[PET-OMAD-S (machine-learned potential)] AlYLi2O4 (I-42m): lowest zone-centre optic mode frequency (negative when imaginary) = 202.6 1/cm
[DFT (PBEsol)] HfLi2O3 (Cmmm): volume per atom = 10.5 A^3/atom
[vdW-DF3-opt1] cubic Laves phase Pt2Na: volume per atom = 17.6 A^3/atom; vs measured: volume 17.45 Å³/atom (diffraction)
[HLE16] Ca2BaSeO6 (R-3), +2% (0001) biaxial strain: mean electronic dielectric constant ε_∞ = 3.309, n_∞ (orientational average) = 1.819, linear birefringence (e-ray index minus o-ray index) = 0.005